First-principles data

[Stillinger-Weber (force field)] ordered HgSe0.5Te0.5 (P3m1, #156): volume = 30.8 A^3/atom
[PBEsol] Ta4CN (P31m, #157): volume = 13.3 A^3/atom
[LDA] ZnTiCl6 (R-3, #148): volume = 20.1 A^3/atom
[PBEsol] InAl7N8 (P4/mmm): volume = 9.0 A^3/atom
[PBE] WGeSiO6 (P2, #3): volume = 16.5 A^3/atom
[GFN1-xTB (tight binding)] ordered In0.5Ga0.5P (Pmc2_1, #26), Pm atomic arrangement with 67% mixed pairs: volume = 24.1 A^3/atom
[revPBE] ordered Mg0.5Zn0.5F2 (Cmmm, #65), -0.75% equibiaxial strain in (001): volume = 12.1 A^3/atom
[PET-MAD-S 1.6 (machine-learned potential)] Al2NP (R3m, #160), -0.75% equibiaxial strain in (0001): volume = 14.7 A^3/atom
[rev-vdW-DF2] Sr2NbTiO6 (P4/mmm, #123): volume = 12.8 A^3/atom
[SevenNet-l3i5 (machine-learned potential)] Ga2Al3As3Sb2 (R3m), +3% biaxial strain in the (11-20) plane: volume = 27.3 A^3/atom
[PBE] monoclinic HfO2 (P21/c): volume = 11.8 A^3/atom [experimental value: volume = 11.53 Å³/atom (diffraction)]
[LDA] KMgSb (P4/nmm, #129), -1% equibiaxial strain in (001): volume = 29.3 A^3/atom [experimental value: unstrained KMgSb (P4/nmm): volume = 31.65 Å³/atom (diffraction)]